Computed values

PN$_{2}$Cl$_{5}$ (P1) by HSE06+D3 => calculated direct gap E$_{g}$,dir 4.479 eV
Ta2NbSe4 (Pm), on the lattice of Ta2NbTe4 by GGA-PBEsol => N(E) within ~0.4 eV of E$_{F}$ 0.524 states/eV per atom
C$_{8}$H$_{6}$Se$_{2}$ (P2$_{1}$/c), at 3 GPa by rVV10 => softest optical mode frequency at q = 0 (negative if unstable) 46.81 cm^-1
Ta$_{3}$C$_{2}$ (Cmcm) by optPBE-vdW => N(E) within ~0.2 eV of E$_{F}$ 0.387 states/eV per atom
In$_{6}$Te$_{2}$S (C2/m) by r²SCAN => N(E) within ~0.2 eV of E$_{F}$ 0.301 states/eV per atom
BaScCuSe3 (Cmcm), +3% uniaxial strain along [100] by GGA-PBEsol => hole effective mass (harmonic mean over directions) 0.387 m₀, total energy per atom referenced to zero strain 5.969 meV per atom, uniaxial normal stress (compression negative) 2.761 GPa
lithium tantalate (Pnma) by WC => calculated energy band gap 2.53 eV; vs experimental value: LiTaO3 (R3c): band gap 4.71 eV (UV absorption edge)
ordered Hf$_{0.25}$Zr$_{0.25}$Ti$_{0.5}$Si$_{2}$ (Pm), biaxially strained by +0.8% in the (100) plane by GGA-PBEsol => N(E) within ~0.4 eV of E$_{F}$ 0.286 states/eV per atom, total energy per atom referenced to zero strain 1.450 meV per atom, average in-plane normal stress (+ tensile, − compressive) 2.058 GPa
PbVO$_{3}$ (P2$_{1}$/m), spin-restricted by GGA-PBEsol => ΔE with respect to the FM-initialized state 144.7 meV per V atom
ordered IrRh$_{2}$Al$_{1.5}$Ga$_{1.5}$ (Pmmm), under uniaxial strain of +1.6% in the [100] direction by CHGNet 0.3.0 (machine-learned potential) => total energy per atom referenced to zero strain 0.564 meV per atom, uniaxial normal stress (compression negative) 0.725 GPa
WAlO$_{4}$ (Immm), at 10 GPa by r²SCAN (remark: doubtful: the cells may differ in a second way, such as a distortion that only some of them made, so their differences needn't come from the stated change) => distance from tungsten to the furthest atom in its first coordination sphere 2.046 angstrom, volumetric strain -4.331 %
Sc3NiGa2Al3 (P-62m) by SevenNet-l3i5 (machine-learned potential) => incompressibility 93 GPa
Au$_{8}$In$_{2}$SnPbSb$_{4}$ (Cmmm), [100]–[010] shear strain: +1.5% by r2SCAN+SOC => calculated energy band gap 0.00 eV
C$_{6}$H$_{4}$BBrO$_{2}$ (C2/c) by r2SCAN+D3(BJ) (remark: doubtful) => hole effective mass (harmonic mean over directions) 2.723 m₀
PtCo$_{4}$Ni$_{3}$ (P3m1) by PET-OMat-S (machine-learned potential) => incompressibility 203 GPa
CsLiZnF$_{6}$ (P$\bar{3}$1c) by PET-MAD-S 1.6 (machine-learned potential) (remark: without LO-TO splitting) => ω$_{max}$(Γ) 492 cm^-1
Pb$_{2}$MgGeS$_{4}$ (Pmm2) by LDA => average volume per atom 21.4 Å³ per atom
CaRhCoP$_{2}$ (I$\bar{4}$m2) by GGA-PBEsol => ΔH$_{f}$ -0.96 eV/atom
r-TiAl$_{2}$, biaxially strained by +0.75% in the (001) plane by LAK => N(E) within ~0.4 eV of E$_{F}$ 0.403 states/eV per atom
ordered ZnPbAs$_{0.5}$PSb$_{0.5}$ (P1) by GGA-PBEsol => calculated energy band gap 0.00 eV
Ba$_{3}$SnO$_{5}$ (P$\bar{4}$3m), keeping the Ba$_{3}$GeO$_{5}$ lattice by MS2 => electron band mass 0.46 m₀
Mn$_{2}$PdNiSb$_{2}$ (R3m), biaxially strained by -1% in the (0001) plane by MACE-MPA-0 (machine-learned potential) => average volume per atom 18.5 Å³ per atom
FeCo$_{4}$Al$_{5}$ (P4/mmm) by PET-OMat-S (machine-learned potential) => average volume per atom 11.6 Å³ per atom
Sr$_{2}$Pt$_{3}$AuSn$_{4}$ (P$\bar{4}$m2) by SevenNet-l3i5 (machine-learned potential) => ΔH$_{f}$ -0.75 eV/atom